First-principles data

Crystal	Symmetry	System	Functional	Volume per atom [Å^3/atom]	experiment
cubic barium titanium oxide	-	-1.5% biaxial strain in the (110) plane	rigid-ion Morse (force field)	12.6	unstrained BaTiO3 (Pm-3m): volume 13.61 Å³/atom (diffraction)
Hf2ZrTiS8	P-42m	-	DFT (LDA)	18.9	-